{"formula": "NiAg2Cu3", "sg": "P2/m", "xc": "EAM (force field)", "remark": "without LO-TO splitting", "top optical phonon [cm⁻¹]": 235}
{"formula": "I4InNaRb2", "sg": "P2/m", "xc": "PBEsol", "remark": "without LO-TO splitting", "top optical phonon [cm⁻¹]": 115}
{"formula": "CHf2InZr", "sg": "P4/mmm", "case": "using the Hf2TiInC cell parameters", "xc": "PBEsol", "remark": "without LO-TO splitting", "top optical phonon [cm⁻¹]": 812}
{"formula": "GaN6Sc3Y2", "sg": "P-6m2", "xc": "r²SCAN", "remark": "without LO-TO splitting", "top optical phonon [cm⁻¹]": 782}
{"formula": "AcAgOS", "sg": "P4/nmm", "xc": "r²SCAN", "remark": "without LO-TO splitting", "top optical phonon [cm⁻¹]": 449}
{"formula": "CaS4Se2Zn5", "sg": "P3m1", "xc": "MACE-MPA-0+D3(BJ) (machine-learned potential)", "remark": "without LO-TO splitting", "top optical phonon [cm⁻¹]": 324}
{"formula": "CoAl4", "sg": "I4/mmm", "xc": "r²SCAN", "remark": "without LO-TO splitting", "top optical phonon [cm⁻¹]": 348}
{"formula": "Mg3Ni2Rh", "sg": "P4/mmm", "xc": "r²SCAN", "remark": "without LO-TO splitting", "top optical phonon [cm⁻¹]": 332}
{"formula": "NaLuO2", "sg": "P63/mmc", "case": "-1% uniaxial strain along [1-100]", "xc": "PBEsol", "remark": "without LO-TO splitting", "top optical phonon [cm⁻¹]": 509}
{"formula": "MoO8V2", "sg": "Cmm2", "case": "+1% equibiaxial strain in (001)", "xc": "PBEsol", "remark": "without LO-TO splitting", "top optical phonon [cm⁻¹]": 952}
{"formula": "Br3OW", "sg": "C2/m", "xc": "r²SCAN+rVV10", "remark": "without LO-TO splitting", "top optical phonon [cm⁻¹]": 530}
{"formula": "L12 Rh3Zr", "sg": "Pm-3m", "case": "+2.4% equibiaxial strain in (111)", "xc": "HSE06", "remark": "without LO-TO splitting", "top optical phonon [cm⁻¹]": 215}
{"formula": "AgInSc2", "sg": "Fm-3m", "xc": "HISS", "remark": "without LO-TO splitting", "top optical phonon [cm⁻¹]": 205}
{"formula": "CaF6HgZn", "sg": "Imm2", "xc": "r²SCAN", "remark": "without LO-TO splitting", "top optical phonon [cm⁻¹]": 412}
{"formula": "F", "sg": "Fmmm", "xc": "PBEsol+D3", "remark": "without LO-TO splitting", "top optical phonon [cm⁻¹]": 1009}
{"formula": "CrMn2Ni", "sg": "Fm-3m", "case": "+1.2% biaxial strain in the (001) plane", "xc": "PET-OMat-S (machine-learned potential)", "remark": "without LO-TO splitting", "top optical phonon [cm⁻¹]": 227}
{"formula": "Ag2Au3", "sg": "I4/mmm", "xc": "HSE06", "remark": "without LO-TO splitting", "top optical phonon [cm⁻¹]": 145}
{"formula": "PbSe3SrTeZn2", "sg": "Pm", "xc": "r²SCAN", "remark": "without LO-TO splitting", "top optical phonon [cm⁻¹]": 230}
{"formula": "Ni2O4Sn", "sg": "Fd-3m", "xc": "PBEsol", "remark": "not the ground state; without LO-TO splitting", "top optical phonon [cm⁻¹]": 591}
{"formula": "beta-cristobalite O2Si", "sg": "I-42d", "case": "+4.5% equibiaxial strain in (110)", "xc": "Tersoff (force field)", "remark": "without LO-TO splitting", "top optical phonon [cm⁻¹]": 1195, "measured": "unstrained O2Si (rutile (stishovite), P42/mnm): highest zone-centre phonon 967 cm⁻¹ (Raman scattering)"}
{"formula": "BaIn2P2", "sg": "R-3m", "xc": "PBEsol", "remark": "without LO-TO splitting", "top optical phonon [cm⁻¹]": 261}
{"formula": "CSe2TaV", "sg": "P3m1", "case": "+1.5% biaxial strain in (11-20), no Poisson relaxation", "xc": "HSE06+D3(BJ)", "remark": "without LO-TO splitting", "top optical phonon [cm⁻¹]": 621}
{"formula": "C38-type AlGeMn", "xc": "PET-OMat-S (machine-learned potential)", "remark": "without LO-TO splitting", "top optical phonon [cm⁻¹]": 328}
{"formula": "Hf2TiSiC4", "sg": "P3m1", "xc": "SevenNet-l3i5 (machine-learned potential)", "remark": "without LO-TO splitting", "top optical phonon [cm⁻¹]": 794}
{"formula": "Al3As2InP2", "sg": "P-4m2", "case": "-1% [110] uniaxial strain", "xc": "PBEsol", "remark": "without LO-TO splitting", "top optical phonon [cm⁻¹]": 420}
{"formula": "ilmenite-type O3SnTi", "xc": "PBEsol", "remark": "without LO-TO splitting", "top optical phonon [cm⁻¹]": 684, "measured": "highest zone-centre phonon 706 cm⁻¹ (powder, 300 K, Raman)"}
{"formula": "AuCNb2", "sg": "R-3m", "case": "+1.5% biaxial strain in (10-10), no Poisson relaxation", "xc": "MACE-MPA-0 (machine-learned potential)", "remark": "without LO-TO splitting", "top optical phonon [cm⁻¹]": 444}
{"formula": "W", "sg": "Pm-3n", "case": "+2.4% equibiaxial strain in (110)", "xc": "HSE06", "remark": "without LO-TO splitting", "top optical phonon [cm⁻¹]": 239}
{"formula": "In4N2PSb", "sg": "P3m1", "case": "-1% biaxial strain in the (0001) plane", "xc": "r²SCAN", "remark": "without LO-TO splitting", "top optical phonon [cm⁻¹]": 507}
{"formula": "S3Te4Zn7", "sg": "Imm2", "case": "sheared by +3% between the [001] and [100] axes", "xc": "r²SCAN", "remark": "without LO-TO splitting", "top optical phonon [cm⁻¹]": 323}
{"formula": "AsBiTe", "sg": "C2/m", "case": "1 GPa", "xc": "HSE06+D3(BJ)", "remark": "without LO-TO splitting", "top optical phonon [cm⁻¹]": 231}
{"formula": "Al2Ga4N4PSb", "sg": "Cm", "case": "+3% biaxial strain in (100), no Poisson relaxation", "xc": "r²SCAN", "remark": "without LO-TO splitting", "top optical phonon [cm⁻¹]": 594}